{"formula": "HfZrO₄ (HZO)", "sg": "#11", "xc": "PBE", "calculated smallest direct gap [eV]": 4.390}
{"formula": "ZrO₂ (zirconia)", "sg": "#62", "experiment": "ZrO2 (monoclinic, P21/c): smallest direct gap = 5.3 eV (electron energy loss spectroscopy)", "xc": "HSEsol", "calculated smallest direct gap [eV]": 5.909}
{"formula": "B4 magnesium oxide(101̄0) surface", "case": "5.7 Å slab", "experiment": "bulk MgO (Fm-3m): band gap = 7.8 eV", "xc": "HSE06", "calculated smallest direct gap [eV]": 4.509}
{"formula": "α-zinc diphosphide(0 0 1) surface", "case": "18.4 Å slab", "experiment": "bulk ZnP2 (P43212): smallest direct gap = 2.46 eV (at an unstated temperature)", "xc": "HSE06@PBE", "calculated smallest direct gap [eV]": 2.466}
{"formula": "Al2 B1 N3(1 0 0) surface", "sg": "#36", "case": "13.4 Å slab", "xc": "PBE0@PBE", "calculated smallest direct gap [eV]": 4.729}
{"formula": "Ge4 Se3 Sn2 Te3(0 1 0) surface", "sg": "#8", "case": "18.8 Å slab", "xc": "HSE06@PBE", "calculated smallest direct gap [eV]": 0.711}
{"formula": "3R-MoS2", "sg": "R3m", "xc": "r2SCAN", "calculated smallest direct gap [eV]": 1.900}
{"formula": "Bi4 S5 Se1", "sg": "#6", "case": "2D sheet, 3L", "xc": "HSE06@PBE", "calculated smallest direct gap [eV]": 0.890}
{"formula": "B1 S4 V1(1 0 0) surface", "sg": "#82", "case": "5.0 Å slab", "xc": "PBE", "calculated smallest direct gap [eV]": 0.494}
{"formula": "S1 Se1 Sn1(1 1 0) surface", "sg": "#74", "case": "5.4 Å slab", "xc": "HSE06@PBE", "calculated smallest direct gap [eV]": 1.774}
{"formula": "Ca3 S1 Se2(112̄0) surface", "sg": "#187", "case": "4.1 Å slab", "xc": "HSE06@PBE", "calculated smallest direct gap [eV]": 3.509}
{"formula": "Se1 Te1 Zn2(112̄0) surface", "sg": "#156", "case": "4.1 Å slab", "experiment": "bulk ZnSe0.5Te0.5 (alloy, F-43m): band gap = 2.3 eV", "xc": "HSE06", "calculated smallest direct gap [eV]": 3.655}
{"formula": "corundum-type indium oxide(0001) surface", "case": "9.8 Å slab", "experiment": "bulk In2O3 (cubic bixbyite, Ia-3): band gap = 2.9 eV", "xc": "PBE+D3(BJ)", "calculated smallest direct gap [eV]": 1.307}
{"formula": "Pb5 S4 Te1(112̄0) surface", "sg": "#166", "case": "8.6 Å slab", "xc": "HSE03", "calculated smallest direct gap [eV]": 1.746}
{"formula": "AlAs (aluminum arsenide)", "case": "(110)-cut slab, thickness t ≈ 10 Å", "xc": "PBEsol", "calculated smallest direct gap [eV]": 1.253}
{"formula": "HfO₂ (hafnium oxide)", "sg": "#29", "case": "(1 0 0) slab, 5.2 Å slab", "experiment": "bulk HfO2 (monoclinic, P21/c): smallest direct gap = 5.61 eV (powder, 300 K, diffuse reflectance)", "xc": "PBE", "calculated smallest direct gap [eV]": 4.166}
{"formula": "Hf1 S1 Se1", "sg": "#8", "xc": "PBE0@PBE", "calculated smallest direct gap [eV]": 2.481}
{"formula": "Cs₂ZrI₆ (cesium zirconium iodide)", "sg": "#225", "case": "(1 1 1) slab, 6.7 Å slab", "xc": "r2SCAN", "calculated smallest direct gap [eV]": 2.355}
{"formula": "InGaS2", "sg": "P-3m1", "case": "sheet, 4 layers", "xc": "PBE0@PBE", "calculated smallest direct gap [eV]": 2.673}
{"formula": "orthorhombic ZnGeN2", "sg": "Pna21", "experiment": "band gap = 3.4 eV (beta-NaFeO2-type orthorhombic, powder, UV-vis diffuse reflectance)", "xc": "HSE06@PBE", "calculated smallest direct gap [eV]": 2.995}
{"formula": "Al1 As6 Ga4 In1", "sg": "#8", "xc": "HSE06@PBE", "calculated smallest direct gap [eV]": 1.262}
{"formula": "AlCu2InO4", "sg": "P-3m1", "case": "(11-20) surface, 6.2 Å film", "xc": "HSEsol", "calculated smallest direct gap [eV]": 1.690}
{"formula": "rhombohedral antimony selenide", "case": "2D sheet, 3L", "experiment": "bulk Sb2Se3 (Pnma): smallest direct gap = 1.22 eV", "xc": "LDA", "remark": "doubtful: the gap is so narrow that the bands may be crossed or inverted", "calculated smallest direct gap [eV]": 0.162}
{"formula": "zinc-blende GaP", "sg": "F-43m", "case": "(110) surface, 3.9 Å film", "experiment": "bulk GaP (F-43m): smallest direct gap = 2.76 eV (300 K)", "xc": "HSE06@PBE", "calculated smallest direct gap [eV]": 2.881}
{"formula": "C1 Ge2 Si2 Sn1(112̄0) surface", "sg": "#156", "case": "7.6 Å slab", "xc": "PBEsol", "remark": "doubtful: the gap is so narrow that the bands may be crossed or inverted", "calculated smallest direct gap [eV]": 0.087}
{"formula": "chalcopyrite zinc silicon phosphide(1 1 0) surface", "sg": "#122", "case": "5.7 Å slab", "experiment": "bulk ZnSiP2 (I-42d): smallest direct gap = 3.03 eV (80 K, thermoreflection)", "xc": "HSE06@PBE", "calculated smallest direct gap [eV]": 0.931}
{"formula": "rock-salt SrS", "sg": "Fm-3m", "case": "(001) surface, 9.0 Å film", "experiment": "bulk SrS (NaCl type, Fm-3m): smallest direct gap = 4.83 eV (single crystal, 2 K, direct gap at X point)", "xc": "PBEsol", "calculated smallest direct gap [eV]": 2.395}
{"formula": "Cd3 S1 Se2(1 0 0) surface", "sg": "#44", "case": "8.6 Å slab", "xc": "PBE", "calculated smallest direct gap [eV]": 1.429}
{"formula": "Ga2 S1 Te1", "sg": "#160", "xc": "LDA+SOC", "calculated smallest direct gap [eV]": 0.403}
{"formula": "SrFe₂As₂ (Sr-122)", "sg": "#139", "case": "(1 0 1) slab, 3.8 Å slab", "xc": "PBE", "remark": "doubtful", "calculated smallest direct gap [eV]": 0.302}
{"formula": "LaLuO3", "sg": "P3m1", "case": "(11-20) surface, 7.5 Å film", "experiment": "bulk LaLuO3 (perovskite, Pnma): optical gap = 5.6 eV", "xc": "HSE06@PBE", "calculated smallest direct gap [eV]": 4.712}
{"formula": "Bi1 Ge2 Sb1 Te5(0 1 0) surface", "sg": "#8", "case": "9.1 Å slab", "xc": "HSE06", "calculated smallest direct gap [eV]": 0.517}